Calculations on B2NAs in P3m1 with GFN1-xTB (tight binding) yield a volume of 9.8 Å³ per atom.

With PBEsol, we obtain for ZnGeN2 in R3m a volume of 11.5 Å³ per atom. Measurements on ZnGeN2 (Pna21) find a volume of 11.40 Å³/atom (diffraction).